DFT (r2SCAN) predicts that GaZnInO4 in R3m (on the lattice of GaCdInO4) has an electron band mass of 0.19 m₀. Experimentally, unstrained GaZnInO4 (R-3m) has an electron mass of 0.2 m_e (Seebeck coefficient against carrier density).
DFT (PBE) gives C$_{2}$HfMo in P4/mmm, no. 123 an atomic volume of 11 Å³/atom.
DFT (PBEsol) predicts that a two-dimensional structure of Br$_{2}$Cd (using the CdCl$_{2}$ cell parameters) has an IP of 6.9 eV.
PET-MAD-S 1.6 (machine-learned potential) predicts that As$_{3}$Ga$_{4}$Sb in P$\bar{4}$3m, no. 215 (using the In$_{4}$SbAs$_{3}$ cell parameters) has a VRH shear modulus G of 28.00 GPa, a Young's modulus (Voigt–Reuss–Hill average) of 60.60 GPa, an elastic modulus C$_{11}$ of 55.84 GPa, an elastic modulus C$_{12}$ of 8.33 GPa, an elastic modulus C$_{44}$ of 31.25 GPa and a Poisson's ratio from the Hill-averaged bulk and shear moduli of 0.082.
DFT-LDA gives Co$_{2}$FePt in Pmm2, no. 25 (ε_[010] = +0.8%, uniaxial) a total magnetic moment per atom of 1.5 μB per atom.
DFT (PBE) gives L12 Ni$_{3}$Si an atomic volume of 11 Å³/atom.
DFT (r2SCAN) predicts that GaIn$_{3}$N$_{4}$ in Pm, no. 6 ([010], [100] shear strain component = +2.4%) has an E$_{strain}$ of 1.500 meV atom⁻¹ and a τ of 1.372 GPa.
revPBE predicts that Ge$_{2}$PbSi in P$\bar{4}$m2, no. 115 (using the SnSiGe$_{2}$ cell parameters) (remark: doubtful) has a DOS near E$_{F}$ (about ±0.2 eV) of 0.075 states/eV per atom.